First-principles data

YSr2LiS4 in Pnma, orthorhombic
functional: a learned potential, on a structure that the potential relaxed and DFT didn't
volume of the MLFF-optimized structure without DFT optimization: 24.83 Å^3/atom
ΔEf with both energy and relaxation from an ML potential instead of DFT: -2.267 eV per atom
MLIP energy above competing phases (MLIP-relaxed structure, no DFT relaxation): 57 meV per atom

NbTiTe4 in Cmcm, orthorhombic
functional: a learned potential, on a structure that the potential relaxed and DFT didn't
volume of the MLFF-optimized structure without DFT optimization: 26.60 Å^3/atom
ΔEf with both energy and relaxation from an ML potential instead of DFT: -0.603 eV per atom
MLIP energy above competing phases (MLIP-relaxed structure, no DFT relaxation): 75 meV per atom

SrAl3Si in P4/nmm
functional: a learned potential, on a structure that the potential relaxed and DFT didn't
volume of the MLFF-optimized structure without DFT optimization: 21.00 Å^3/atom
ΔEf with both energy and relaxation from an ML potential instead of DFT: -0.265 eV per atom
MLIP energy above competing phases (MLIP-relaxed structure, no DFT relaxation): 40 meV per atom

Fe14Ge9As in Amm2, orthorhombic
functional: a learned potential, on a structure that the potential relaxed and DFT didn't
volume of the MLFF-optimized structure without DFT optimization: 13.55 Å^3/atom
ΔEf with both energy and relaxation from an ML potential instead of DFT: 0.105 eV per atom
MLIP energy above competing phases (MLIP-relaxed structure, no DFT relaxation): 205 meV per atom

Si2H2S3 in Cmcm, orthorhombic
functional: a learned potential, on a structure that the potential relaxed and DFT didn't
volume of the MLFF-optimized structure without DFT optimization: 19.55 Å^3/atom
ΔEf with both energy and relaxation from an ML potential instead of DFT: -0.497 eV per atom
MLIP energy above competing phases (MLIP-relaxed structure, no DFT relaxation): 31 meV per atom

BeAl2C2 in P63/mmc
functional: a learned potential, on a structure that the potential relaxed and DFT didn't
volume of the MLFF-optimized structure without DFT optimization: 10.06 Å^3/atom
ΔEf with both energy and relaxation from an ML potential instead of DFT: -0.163 eV per atom
MLIP energy above competing phases (MLIP-relaxed structure, no DFT relaxation): 135 meV per atom

NiCo2Hf in P4/mmm, tetragonal
functional: a learned potential, on a structure that the potential relaxed and DFT didn't
volume of the MLFF-optimized structure without DFT optimization: 12.78 Å^3/atom
ΔEf with both energy and relaxation from an ML potential instead of DFT: -0.283 eV per atom
MLIP energy above competing phases (MLIP-relaxed structure, no DFT relaxation): 77 meV per atom

Al2CdSe4 in Fd-3m, cubic
functional: a learned potential, on a structure that the potential relaxed and DFT didn't
volume of the MLFF-optimized structure without DFT optimization: 22.26 Å^3/atom
ΔEf with both energy and relaxation from an ML potential instead of DFT: -0.971 eV per atom
MLIP energy above competing phases (MLIP-relaxed structure, no DFT relaxation): 35 meV per atom
lab value: Al2CdSe4 (I-4): volume = 25.20 Å³/atom (diffraction)